[rev-vdW-DF2] Bi₄GeS₇ [Cm]: average volume per atom = 24.9 Å3/atom
[PET-MAD-S 1.6 (machine-learned potential)] Cd-Mg compound CdMg₅ [P-62m]: average volume per atom = 21.9 Å3/atom
[rVV10] BrClGa₂Te₂ [P1], P1 site ordering: average volume per atom = 32.2 Å3/atom
[DFT (r2SCAN)] La-Pd-Ga compound LaPdGa [P-6m2]: average volume per atom = 23.0 Å3/atom
[DFT-PBEsol] Sc-Ag compound ScAg₅ [C2/m], +2% biaxial strain parallel to (010): average volume per atom = 17.4 Å3/atom
[DFT (r2SCAN)] TiV₂CrC₄ (titanium vanadium chromium carbide) [R3m]: average volume per atom = 9.1 Å3/atom
[SevenNet-l3i5+D3(BJ) (machine-learned potential)] Dy₂O₇Si₂ [C2/m]: average volume per atom = 13.1 Å3/atom [experimental value: Dy2O7Si2 (P-1): volume 12.03 Å³/atom (293 K, diffraction)]
[DFT (r2SCAN)] Ag₂Se₃Si [Cc]: average volume per atom = 23.8 Å3/atom